DFT results

We ran DFT (LDA) on orthorhombic MnPt₄Cd₃ (Pmmm) and found that its calculated band gap is 0.00 eV.
When hexagonal PF₃ (P6₃) (external pressure of 1 GPa) is calculated with rev-vdW-DF2, the volume change is -13.11 %.
We ran DFT-r2SCAN on W and found that its density ρ is 19.19 g/cm3, its nearest-neighbor distance averaged over all atoms is 2.744 Å, its unit-cell edge length a is 3.169 Å and its mean distance between the tungsten site and the 8 closest atoms is 2.744 Å. In experiments on W (Im-3m), the density is 19.3 g/cm³ (bulk) and a = 3.165 Å (powder, X-ray diffraction standard value).
We ran r2SCAN+SOC on cubic SnHg₃S₄ (P4̄3m) (-1% (001) biaxial strain) (remark: doubtful) and found that its harmonic mean of the directional hole effective masses is 0.947 m_0.
We ran HSE06+D3 on 2H beta-GaSe (ε_[0001] = +1%, uniaxial) and found that its average lateral strain is -0.103 %.
When orthorhombic W₂Co₃PtNi₂ (Pmm2) (uniaxial [001] strain of +1.5%, laterally clamped) is calculated with N12, the electronic density of states near the Fermi level (within about 0.2 eV) is 0.817 states/eV per atom, the strain energy per atom is 2.849 meV/atom and the uniaxial stress σ (positive in tension) is 5.582 GPa.
We ran DFT-HSE06 on tetragonal FePt₁₂In₃ (P4/mmm) and found that its electronic density of states near the Fermi level (within about 0.4 eV) is 0.413 states/eV per atom, its spin polarization around the Fermi energy is -11.16 % and its largest on-site spin moment is 3.850 μB.
When monoclinic In₂Si₂S₅O (Cm) is calculated with DFT-r2SCAN, the average volume per atom is 20.4 A^3/atom.